DFT results

- MnFe7 [Cmmm]: PBEsol magnetic moment per atom 1.95 μB per atom
- Zr3HfO8 [Pmm2], +1.5% uniaxial deformation along [100]: WC conduction-band effective mass 0.77 m0
- ScAlO3 [Cm]: PBEsol computed direct gap Eg,dir 4.202 eV
- NaCa2LaTi4O12 [P-42m], under biaxial strain of +1.6% in the (100) plane, other dimensions fixed: HSE06+D3(BJ)-ATM computed direct gap Eg,dir 3.265 eV
- ZrTi3O8 [C222], +2% uniaxial deformation along [001]: rigid-ion Morse (force field) ΔE vs. the undeformed cell 3.305 meV per atom, tension-positive uniaxial stress 4.345 GPa
- Ca2ZrTiO6 [P4/mmm]: PBEsol (remark: without LO-TO splitting) top zone-centre optical mode 820 cm^-1
- Ba2ZrTiO6 [Pmm2], P = 9 GPa: HSE06 computed E_gap 3.89 eV; vs lab value: Ba2ZrTiO6 (alloy, Pm-3m) at ambient pressure: band gap = 3.3 eV (diffuse reflectance)
- MnFe4Co3 [Pm], -1% uniaxial deformation along [001]: LDA magnetic moment per atom 2.04 μB per atom